Calculated properties

Compound & Space group & System & Theory & Remark & Volume [Å³ per atom] & observed \\
\hline
B2 ScCu & Pm-3m & - & r²SCAN & - & 16.9 & volume 17.26 Å³/atom (diffraction) \\
FeNbSe4 & P2/m & - & rev-vdW-DF2 & - & 20.3 & - \\
AlCrB$_3$ & Cm & - & MACE-MPA-0 (machine-learned potential) & - & 8.9 & - \\
MoW$_5$N$_6$ & P$\bar{6}$m2 & - & PET-OMat-S (machine-learned potential) & - & 10.3 & - \\
SnZr$_2$Pb$_3$O$_9$ & P4/mmm & 3 GPa & r²SCAN & - & 13.9 & - \\
Ni$_2$Ir$_4$Fe$_3$Si$_3$ & P$\bar{3}$m1 & - & GGA-PBE & - & 12.7 & - \\
AuRbSe & Cmcm & +2.4% isotropic strain within the (100) plane & PW91 & - & 36.9 & unstrained AuRbSe (Cmcm): volume 31.76 Å³/atom (diffraction) \\
NbCl$_5$ & Cmcm & - & PBE+D3(BJ) & - & 25.9 & NbCl5 (C2/m): volume 26.79 Å³/atom (diffraction) \\
Zn$_5$CdS$_6$ & P3m1 & - & PET-OMAD-S (machine-learned potential) & - & 20.1 & - \\
P & Cmce & 2 GPa & r2SCAN+D3(BJ) & doubtful: it relaxed to a cell whose proportions differ from the given one's by over 8% & 18.2 & P (Cmce) at ambient pressure: volume 19.03 Å³/atom (293 K, diffraction) \\
Sn$_2$GeSiO$_8$ & C2 & - & GGA-PBEsol & - & 15.8 & - \\
rocksalt NaCl & Fm$\bar{3}$m & - & GGA-PBEsol & - & 22.0 & volume 22.19 Å³/atom (diffraction) \\
CuPt & P4/mmm & 3 GPa & WC & - & 13.1 & - \\
Ag$_4$SeTe & Pc & 1.5 GPa & GGA-PBEsol & - & 20.2 & - \\
Mo$_4$ZrHfN$_6$ & P312 & +0.5% isotropic strain within the (0001) plane & r²SCAN & - & 10.7 & - \\
HfSnO4 & I41/amd & - & r2SCAN+SOC & - & 13.0 & - \\
VSrN$_2$ & P4/nmm & 20 GPa & revTPSS & - & 12.2 & - \\
rocksalt CdTe & Fm$\bar{3}$m & - & GGA-PBEsol & - & 27.1 & CdTe (F-43m): volume 34.01 Å³/atom (diffraction) \\
Ni4In7Sb & R3m & +1.2% biaxial strain in the (0001) plane & DFT-LDA & - & 18.9 & - \\
hcp Ni & P63/mmc & - & GGA-PBEsol & - & 10.4 & Ni (Fm-3m): volume 10.94 Å³/atom (293 K, diffraction) \\
In$_2$PSb & R3m & 6 GPa & GGA-PBE & - & 28.1 & - \\
TaSbO5 & I4mm & at 2.5 GPa & GGA-PBE & - & 18.6 & - \\
defect chalcopyrite Ga$_2$CdTe$_4$ & I$\bar{4}$ & +3.6% isotropic strain within the (001) plane & GGA-PBEsol & - & 32.2 & unstrained Ga2CdTe4 (I-4): volume 31.32 Å³/atom (diffraction) \\
PtCoFe$_6$ & P4/mmm & - & EAM (force field) & - & 11.5 & - \\
Y$_2$MgTe$_4$ & P$\bar{6}$m2 & +1% isotropic strain within the (0001) plane & r²SCAN & - & 41.0 & - \\
Hf3Zr2TiN6 & C2/m & +1.2% uniaxial strain along [001] & PET-OMAD-S (machine-learned potential) & - & 11.3 & - \\
Zn$_2$AsF & R3m & 5 GPa & SevenNet-l3i5 (machine-learned potential) & - & 15.1 & - \\
zincblende HgSe & F$\bar{4}$3m & - & Stillinger-Weber (force field) & - & 28.1 & volume 27.98 Å³/atom (diffraction) \\
Si5GeN8 & Pm & +3% biaxial strain in the (001) plane & MACE-MPA-0 (machine-learned potential) & - & 11.3 & - \\
SnHfSr$_2$O$_6$ & P4/mmm & 9 GPa & PET-MAD-S 1.6 (machine-learned potential) & - & 13.0 & - \\
rhombohedral CsGeI$_3$ & - & - & PET-OMAD-S (machine-learned potential) & - & 40.6 & volume 42.79 Å³/atom (293 K, diffraction) \\
Ge$_2$As$_2$Te$_5$ & P$\bar{3}$m1 & +2.4% isotropic strain within the (0001) plane & rVV10 & - & 29.7 & - \\